DFT results

Cr3S4-type tricobalt tetraselenide, (001) facet, 10.6-Å-thick slab | DFT-LDA | net magnetic moment 0.0 μB/atom
L12 CuNi3 | PW91 (remark: doubtful) | net magnetic moment 0.3 μB/atom
CrFe2, (10-10) film, t_film ≈ 10 Å, surface ∥ parent {211}_cubic | DFT (r2SCAN) (remark: doubtful) | net magnetic moment 1.4 μB/atom
Co, (111) film, about 10 Å thick, with Pd for the outermost Co | DFT-LDA | net magnetic moment 1.1 μB/atom
MnBi (manganese bismuthide) in P63/mmc | DFT-LDA | net magnetic moment 1.6 μB/atom; vs experimental value: net moment = 2.05 μB/atom (at 5 K, by magnetometry, on a single crystal)
LiDyS2 in R-3m, (11-20) facet, 3.9-Å-thick slab | DFT (PBE) | net magnetic moment 1.2 μB/atom
Cu2In2HfSnO8 in Imm2 | vdW-DF-cx | net magnetic moment 0.0 μB/atom
LaCo3Ni2 in Cmmm | DFT (r2SCAN) | net magnetic moment 0.8 μB/atom
Ni3S2 (trinickel disulphide), (10-11) film, approx. thickness 8 Å, Cr instead of the outermost Ni | DFT (PBEsol) | net magnetic moment 0.6 μB/atom
Ti3ZrCrN5 in Cm | optB86b-vdW | net magnetic moment 0.1 μB/atom
marcasite-type chromium diantimonide, (001) facet, 4.7-Å-thick slab | DFT (PBEsol) | net magnetic moment 1.1 μB/atom
CoFe, (010) film, about 8 Å thick ({110} on the underlying cubic axes), with Al for the outermost Fe | optB86b-vdW | net magnetic moment 1.2 μB/atom
CoNi4 in C2/m, (001) facet, 10.5-Å-thick slab | WC | net magnetic moment 0.9 μB/atom
TiTaO4 in P4/mmm | DFT (PBEsol) | net magnetic moment 0.2 μB/atom
BiCrS2Br2 in Pmm2, sheet, N = 2 layers | rev-vdW-DF2 | net magnetic moment 0.5 μB/atom
FeNiO2 in P4/mmm | revPBE | net magnetic moment 1.0 μB/atom